Computed values

Task: estimate the DFT (PBE) result for orthorhombic GaB2As3 in Imm2 (+0.5% biaxial strain parallel to (001)).
Answer: calculated band gap 0.52 eV

Task: estimate the DFT (PBE) result for hexagonal ZrFe6Ge6 in P6/mmm (alternating spin-up and spin-down (0001) planes).
Answer: calculated band gap 0.00 eV

Task: estimate the rev-vdW-DF2 result for monoclinic silicon tetrabromide (SiBr4) in P21/c (+1.5% [001] uniaxial strain).
Answer: calculated band gap 3.77 eV

Task: estimate the DFT (LDA) result for hexagonal VHI in P63/mmc.
Answer: calculated band gap 0.00 eV

Task: estimate the RPBE result for MnTe in I-4m2.
Answer: calculated band gap 1.23 eV
As measured, MnTe (NiAs type, P63/mmc) has a band gap of 1.3 eV.

Q: What does DFT (PBE) give for monoclinic ordered PtPdGe0.5Si1.5 in Pm (-0.5% biaxial strain parallel to (001))?
A: The calculated band gap is 0.00 eV.

Task: estimate the DFT (r2SCAN) result for Zr3O in P6322 (+1% biaxial strain in the (10-10) plane).
Answer: calculated band gap 0.00 eV

Q: What does r2SCANh give for monoclinic potassium tungstate (K2WO4) in C2/m (at a pressure of 9 GPa)?
A: The calculated band gap is 5.90 eV.

Task: estimate the GW (G0W0@PBE) result for ScAlN2 in P4/mmm (-1% uniaxial strain along [100]).
Answer: calculated band gap 1.66 eV

Task: estimate the DFT (PBE) result for 2H-niobium disulfide in P63/mmc (at a pressure of 8 GPa).
Answer: calculated band gap 0.00 eV
In the lab, NbS2 (P63/mmc) at ambient pressure shows a band gap of 0 eV (a metal, no gap).

Task: estimate the DFT (LDA) result for rhombohedral PbHgI4 in R-3m.
Answer: calculated band gap 1.07 eV

Q: What does DFT (r2SCAN) give for CdI2-type hafnium disulfide (-1.5% biaxial strain parallel to (0001))?
A: The calculated band gap is 0.86 eV.
When unstrained HfS2 (P-3m1) is measured, the band gap is 2.06 eV (20 K, transmittance and thermoreflectance).

Task: estimate the HSEsol result for rhombohedral scandium aluminate (ScAlO3) in R3c (-1.5% biaxial strain parallel to (0001)).
Answer: calculated band gap 6.85 eV

Task: estimate the LAK result for orthorhombic TaNiGeSi in Pmn21 (constrained to the HfNiGeSi lattice).
Answer: calculated band gap 0.00 eV

Q: What does HSE06@PBE give for tetragonal MgGe2Sn3O6 in P4mm?
A: The calculated band gap is 2.05 eV.

Task: estimate the DFT (PBEsol) result for orthorhombic WMoIrCoCu4 in Amm2 (-1% biaxial strain parallel to (001)).
Answer: calculated band gap 0.00 eV

Task: estimate the DFT (PBE) result for rhombohedral ordered In0.75Al0.25P0.5Sb0.5 in R3m (+1% strain along [11-20], no Poisson relaxation).
Answer: calculated band gap 0.00 eV

Q: What does DFT (PBEsol) give for orthorhombic WTiO4 in Pnc2 (-1.6% [100] uniaxial strain)?
A: The calculated band gap is 0.00 eV.

Task: estimate the r2SCAN+D3(BJ)+SOC result for trigonal ordered TiS0.5Se1.5 in P3m1.
Answer: calculated band gap 0.00 eV

Q: What does DFT (r2SCAN) give for monoclinic CoPt2PdSi4 in Pm (+2% biaxial strain parallel to (100))?
A: The calculated band gap is 0.00 eV.

Task: estimate the hybrid DFT (HSE06) result for a free-standing 2D crystal of antimony selenide (Sb2Se3).
Answer: calculated band gap 0.95 eV

Task: estimate the DFT (PBEsol) result for monoclinic Hf2Ta3O10 in C2/m.
Answer: calculated band gap 0.00 eV

Q: What does DFT (r2SCAN) give for Pb2ZrSnO6 in P4/mmm?
A: The calculated band gap is 2.87 eV.

Q: What does hybrid DFT (HSE06) give for zinc-blende cadmium telluride in F-43m?
A: The calculated band gap is 1.17 eV.
Measurements on CdTe (F-43m) find a band gap of 1.5 eV (zinc blende).